Compound  Space group  Case  measured  Method  Remark  Result
HfZrSSe3  Cm  sheet, 2 layers  -  LDA  -  theoretical smallest valence-to-conduction band gap at the same k-point 0.472 eV
LaRh2Zn5  Immm  -  -  PBEsol  -  E_f -0.37 eV per atom
titanium(II) telluride  P-6m2  -  TiTe (P63/mmc): volume = 20.34 Å³/atom (diffraction)  PBEsol  -  V/N 20.4 Å3/atom
(101) Nb2Co2In surface  P4/mbm  5.6 Å thick  -  PBEsol  -  DOS within ~0.2 eV of EF 0.919 states/eV per atom
SrAgCu  -  (11-20) thin film, around 11 angstroms thick, outermost silver swapped out for gold  -  BLYP  -  theoretical energy band gap 0.00 eV
InCuGa2O4  P-1  -  -  r²SCAN  -  length of lattice vector a 2.956 angstrom; unit-cell parameter b 5.163 angstrom; cell parameter along the c axis 12.75 angstrom
(001) Pt5Pd4 surface  Immm  5.8 Å thick  -  PBEsol  -  WF 5.61 eV
ordered Ge0.125Si0.875  R-3m  Mg-for-Si substitution (Mg_Si) (next to 6 Si), site fraction 1/28  -  r²SCAN  -  DOS within ~0.4 eV of EF 0.460 states/eV per atom
Mg2RuH4  Cmcm  Rh-for-Ru substitution (Rh_Ru), site fraction 1/8  -  r²SCAN  -  length of lattice vector a 6.944 angstrom; unit-cell parameter b 8.389 angstrom; cell parameter along the c axis 4.793 angstrom; average of the 4 shortest interatomic distances from the doping site 1.656 angstrom; relative change in volume per atom -0.015 %
(100) Au2Ag surface  Pnma  5.8 Å thick  -  r2SCAN+SOC  -  theoretical energy band gap 0.00 eV
K3MnH5  I4/mcm  neutral K vacancy defect (Vac_K) (10-fold site), pure-element reservoirs, 36-atom supercell  -  MACE-MPA-0 (machine-learned potential)  not the ground state  formation energy 1.12 eV
Ga2SiSe  I-42d  -  -  r2SCAN+rVV10  -  theoretical energy band gap 1.38 eV